Compound, Space group, System, experimental value, Functional, Remark, Result
WO3, P-421m, -, -, r²SCAN, doubtful, directionally averaged hole effective mass (harmonic mean) 1.656 mₑ
wurtzite CdS, P63mc, -2% biaxial strain in the (10-10) plane, unstrained CdS (P63mc): hole mass 0.8 m_e (300 K), rSCAN, -, directionally averaged hole effective mass (harmonic mean) 0.395 mₑ
zinc telluride, "P6_422, hexagonal", under an applied pressure of 8 GPa, "ZnTe (phase not stated) at ambient pressure: hole mass 0.6 m_e (300 K, zincblende and wurtzite not distinguished)", LDA, -, directionally averaged hole effective mass (harmonic mean) 0.247 mₑ
BiScS3, "R3c, rhombohedral", -, -, LDA, -, directionally averaged hole effective mass (harmonic mean) 0.959 mₑ
ordered In0.5Ga0.5S0.25Se0.75, "Pm, monoclinic", (001) plane strained biaxially by -2.4%, -, EV93, -, directionally averaged hole effective mass (harmonic mean) 0.464 mₑ
MgZnS2, Pmc21, -3.6% uniaxial strain along [010], -, TASK, -, directionally averaged hole effective mass (harmonic mean) 0.764 mₑ
rock-salt RbF, Fm-3m, +1% uniaxial strain along [001], -, vdW-DF-C09, doubtful, directionally averaged hole effective mass (harmonic mean) 2.658 mₑ
C38H40Cl6N6O2S2, "P-1, triclinic", under an applied pressure of 2 GPa, -, rVV10, -, directionally averaged hole effective mass (harmonic mean) 0.841 mₑ
SbAlO3, "R3m, rhombohedral", -, -, r²SCAN, -, directionally averaged hole effective mass (harmonic mean) 1.298 mₑ; median energy of optical transitions 7.370 eV
chalcopyrite CuAlSe2, I-42d, +1.5% biaxial strain in the (100) plane, -, GLLB-SC, -, directionally averaged hole effective mass (harmonic mean) 0.516 mₑ
β-cesium lead bromide, -, "-3% strain along the [001] axis, no transverse cell relaxation", "unstrained CsPbBr3 (Pnma): hole mass 0.24 m_e (single crystal, angle-resolved photoelectron spectroscopy)", r²SCAN, -, directionally averaged hole effective mass (harmonic mean) 0.209 mₑ; E_strained − E_unstrained 6.633 meV atom⁻¹; uniaxial tensile stress (negative in compression) -1.758 GPa
nitrous oxide, "Pnma, orthorhombic", under an applied pressure of 4 GPa, -, HSE06+D3, doubtful, directionally averaged hole effective mass (harmonic mean) 3.090 mₑ
Rb2KCs3O6, "Imm2, orthorhombic", (001) plane strained biaxially by +1.2%, -, GGA-PBEsol, -, directionally averaged hole effective mass (harmonic mean) 2.018 mₑ; E_strained − E_unstrained 0.834 meV atom⁻¹; avg. in-plane stress (+ = tension) 0.618 GPa
WMoO6, R3m, -0.5% biaxial strain in the (0001) plane, -, HSE06, doubtful, directionally averaged hole effective mass (harmonic mean) 1.598 mₑ
Al6MoO12, R-3, -, -, r²SCAN, doubtful, directionally averaged hole effective mass (harmonic mean) 1.023 mₑ
C2H6N4Se2, P21/c, "+1.5% biaxial strain in the (001) plane, other dimensions held", -, r²SCAN+D3(BJ), -, directionally averaged hole effective mass (harmonic mean) 1.427 mₑ